Computed values

Ba2NbTiO6 (#123), +1% biaxial strain parallel to (110)
functional: LDA
mean density of states in a window of roughly ±0.2 eV centred on E_F: 0.192 states/eV per atom
strain-induced change in total energy: 3.050 meV/atom
mean in-plane normal stress in the tension-positive convention: 3.666 GPa

GdMn2Ge2 (#139)
functional: LDA (VWN)
mean density of states in a window of roughly ±0.2 eV centred on E_F: 0.652 states/eV per atom
spin polarization ratio near the Fermi energy: -24.10 %
maximum site-projected spin moment: 6.875 μB
measured: ordered moment 7 μB (polycrystal, for Gd, 5 K, hot-neutron powder diffraction)

ordered W0.5Mo0.5O3 (#123)
functional: WC
remark: doubtful
mean density of states in a window of roughly ±0.2 eV centred on E_F: 0.079 states/eV per atom

TaWCN (#25), cell parameters taken from TaNbCN
functional: rVV10
mean density of states in a window of roughly ±0.2 eV centred on E_F: 0.134 states/eV per atom

W3PtSi5 (#44), cell parameters taken from W3GeSi5
functional: PBE
mean density of states in a window of roughly ±0.2 eV centred on E_F: 0.567 states/eV per atom

Ni4GeSi3 (R3), -1.2% biaxial strain in the (0001) plane
functional: PBE
mean density of states in a window of roughly ±0.2 eV centred on E_F: 0.372 states/eV per atom
strain-induced change in total energy: 2.633 meV/atom
mean in-plane normal stress in the tension-positive convention: -2.957 GPa

TiWRu2 (#123)
functional: LDA
mean density of states in a window of roughly ±0.2 eV centred on E_F: 0.723 states/eV per atom
mean magnitude of the group velocity on the Fermi surface: 4.522 10⁵ m/s

FeBiI (Pmn21), -2.25% uniaxial strain along [001]
functional: LAK
mean density of states in a window of roughly ±0.2 eV centred on E_F: 0.440 states/eV per atom
spin polarization ratio near the Fermi energy: -25.76 %
maximum site-projected spin moment: 2.507 μB